First-principles data

- gamma-zirconium monohydride, +1.6% (001) biaxial strain: r2SCAN (remark: doubtful) mean Fermi velocity 3.418 10⁵ m/s
- As2O4Sr3Te2 (R-3m): r²SCAN+D3(BJ) mean electron effective mass 0.48 electron masses
- TiWCSi (R3m), -2.4% biaxial strain in the (0001) plane: r2SCAN density of states within about 0.2 eV of the Fermi level 0.771 states/eV per atom, mean Fermi velocity 3.955 10⁵ m/s, energy relative to the unstrained cell 9.496 meV/atom, mean in-plane stress, positive in tension -4.592 GPa
- PdN2F14 (I4/m), +3% biaxial strain in the (001) plane: PET-OMAD-S+D3(BJ) (machine-learned potential) energy relative to the unstrained cell 1.350 meV/atom, mean in-plane stress, positive in tension 0.496 GPa
- O9Sr3Ta2Ti (P-3m1), under uniaxial strain of -0.8% in the [11-20] direction: PBEsol density of states within about 0.4 eV of the Fermi level 0.218 states/eV per atom, energy relative to the unstrained cell 0.630 meV/atom, uniaxial stress, positive in tension -1.787 GPa
- CoIrNiSi6 (P3m1): PBEsol volume 13.6 Å³ per atom
- AgCl2F4FrSn (C2), (001) plane strained biaxially by +1.6%, remaining dimensions unchanged: HSE06 (remark: doubtful) hole mass (harmonic mean over directions) 5.987 m_e
- wurtzite indium nitride (P63mc), [11-20]–[1-100] shear strain: +3%: r2SCAN energy relative to the unstrained cell 2.476 meV/atom, shear stress 1.688 GPa
- NaO4U (R-3m), +2.4% (0001) biaxial strain: rVV10+SOC density of states within about 0.2 eV of the Fermi level 0.318 states/eV per atom, energy relative to the unstrained cell 12.96 meV/atom, mean in-plane stress, positive in tension 6.120 GPa
- B6Ta4V (Cmmm): PET-MAD-S 1.6 (machine-learned potential) formation energy -0.84 eV per atom
- CGe3Pb2 (P3m1): mBEEF (remark: doubtful: it includes the strain energy of another functional's geometry) formation energy 0.56 eV per atom
- C3NSi2Ti8 (Cm), [001]–[010] shear strain: +3%: TASK density of states within about 0.4 eV of the Fermi level 0.408 states/eV per atom
- chalcopyrite copper gallium sulfide: r2SCAN shear modulus (Hill average) 38.11 GPa, Young's modulus (Hill average) 99.65 GPa, elastic constant C11 116.7 GPa, elastic constant C12 69.48 GPa, elastic constant C13 71.29 GPa
- Ti5W4Ir (P4/mmm): PET-OMAD-S (machine-learned potential) shear modulus (Hill average) 40.39 GPa, Young's modulus (Hill average) 113.1 GPa, elastic constant C11 229.1 GPa, elastic constant C12 182.6 GPa, elastic constant C13 158.7 GPa, elastic constant C33 247.9 GPa
- C30H12O4 (P-1), at a pressure of 6 GPa: HSE06+D3(BJ) computed band gap 1.53 eV [experimental value: C30H12O4 (P-1): optical gap = 2.2 eV (film, UV-vis absorption onset)]
- ordered Ge0.5Si3.5C (Imm2): HSE12s volume 15.6 Å³ per atom